DFT results

Crystal  Space group  Case  Functional  Volume [Å^3/atom]  observed
MgZn3O4  P3m1  +0.8% biaxial strain in the (0001) plane  DFT-PBEsol  12  -
B1 aluminium nitride  -  (111) biaxial strain, ε = +1.6%  PBE+D4  8  unstrained AlN (P63mc): volume = 10.43 Å³/atom (diffraction)
Ba2ZrSnO6  P4/mmm  +1% uniaxial strain along [100]  SevenNet-l3i5+D3(BJ) (machine-learned potential)  15  -
PbGeS2  Pmc21  -  optB88-vdW  25  -
B2 TiRu  #221  (110) biaxial strain, ε = -0.8%  DFT-r2SCAN  14  unstrained TiRu (Pm-3m): volume = 14.47 Å³/atom (diffraction)
CaF2-type cobalt disilicide  -  -  DFT-r2SCAN  13  volume = 12.87 Å³/atom (diffraction)
Mo₂NbCN₂  #6  (001) biaxial strain, ε = -3.6%  PET-MAD-S 1.6 (machine-learned potential)  11  -
BaAl₂  #227  -  optB88-vdW  26  -
CaZn₂O₃  #156  -  SevenNet-0 (machine-learned potential)  14  -
ordered GaTe₀.₇₅Se₀.₂₅  #156  -  PET-OMAD-S+D3(BJ) (machine-learned potential)  27  -
Mg₆TeSO₁₂  #148  -  DFT-r2SCAN  10  -
KSbSe2  P2/c  +3% uniaxial strain along [001]  PET-OMat-S (machine-learned potential)  35  unstrained KSbSe2 (P-1): volume = 30.48 Å³/atom (diffraction)
TiV₂NbO₈  #6  (010) biaxial strain, ε = +2%  DFT-PBEsol  17  -
WMo₅N₆  #12  -  DFT-PBE  10  -
Hf₂CN  #8  -  DFT-PBE  12  -
InTe  R3m  -  DFT (LDA)  34  InTe (Fm-3m): volume = 29.22 Å³/atom (diffraction)
hexagonal boron nitride  -  (0001) biaxial strain, ε = +1.2%  r²SCAN+rVV10  9  unstrained BN (P63/mmc): volume = 9.04 Å³/atom (diffraction)
ZrHf₂NbSi₄  #47  -  vdW-DF-cx  17  -
rutile magnesium difluoride  #136  P = 10 GPa  PBEsol+D3(BJ)  10  MgF2 (P42/mnm) at ambient pressure: volume = 10.88 Å³/atom (diffraction)
InBPSb  #160  P = 6 GPa  DFT-r2SCAN  20  -
GaInP2  Ima2  -  DFT-PBEsol  23  -
cobalt titanium trioxide  #148  (101̄0) biaxial strain, ε = -3%  MACE-MPA-0 (machine-learned potential)  10  unstrained CoTiO3 (R-3): volume = 10.27 Å³/atom (diffraction)
CSi₅  #156  -  DFT-PBEsol  17  -
Y₄AgHg₂Cd  #166  -  MACE-MPA-0 (machine-learned potential)  26  -